Calculated properties

- C2N2 (Pbca), under 4 GPa: rVV10 (remark: without LO-TO splitting) highest Γ-point phonon frequency 2332 1/cm; vs experimental value: C2N2 (Pbca) at ambient pressure: highest zone-centre phonon 2340 cm⁻¹ (20 K, Raman spectroscopy)
- KMg4Bi3 (P4/mmm): PET-MAD-S 1.6+D3(BJ) (machine-learned potential) single-crystal elastic constant C44 6.18 GPa, polycrystalline Poisson's ratio ν (Hill average) 0.269